{"compound": "Y3SbO6", "space_group": "No. 148", "method": "PBEsol", "energy of formation [eV per atom]": -3.03}
{"compound": "BiTeF", "space_group": "P63mc", "method": "r²SCAN+D3(BJ)", "hole mass (harmonic mean over directions) [m_e]": 0.432, "shear modulus (Hill average) [GPa]": 10.45, "Young's modulus (Hill average) [GPa]": 28.43, "elastic constant C11 [GPa]": 78.06, "elastic constant C12 [GPa]": 28.75}
{"compound": "Zn3S2Te", "space_group": "No. 186", "method": "SevenNet-l3i5 (machine-learned potential)", "lowest optical phonon at the zone centre (negative if imaginary) [cm⁻¹]": 20.27}
{"compound": "RbVBr3", "space_group": "No. 194", "method": "rSCAN", "largest spin moment on one atom [μB]": 2.597, "experimental value": "ordered moment 1.53 μB (for V, neutron diffraction)"}
{"compound": "Sr4In2P", "space_group": "I41/amd", "method": "PBEsol", "volume [Å³ per atom]": 36.2}
{"compound": "BST50", "space_group": "No. 99", "method": "HSEsol", "theoretical smallest direct gap [eV]": 3.567, "experimental value": "BaSrTi2O6 (alloy, Pm-3m): smallest direct gap 3.96 eV (film, optical transmittance)"}
{"compound": "Cu3CS4", "space_group": "No. 121", "system": "[001] axis strained uniaxially by -1%", "method": "HSE06", "volume [Å³ per atom]": 15.5}
{"compound": "In2Te", "space_group": "P63/mmc", "system": "on the lattice of In2Se", "method": "PBEsol", "density of states within about 0.2 eV of the Fermi level [states/eV per atom]": 0.384}